Ti4CrWGa4 [P4/m] | r²SCAN | volume: 15.9 Å³ per atom
HfFeZn2Ag2 [Imm2], 1 + 1 superlattice | r²SCAN | volume: 16.1 Å³ per atom
bismuth niobate (BiNbO4) [No. 36] | r2SCAN+rVV10 | volume: 13.6 Å³ per atom [lab value: BiNbO4 (P-1): volume = 13.55 Å³/atom (diffraction)]
RuCoFeGe [No. 216], 1/1 SL | HSE | volume: 12.6 Å³ per atom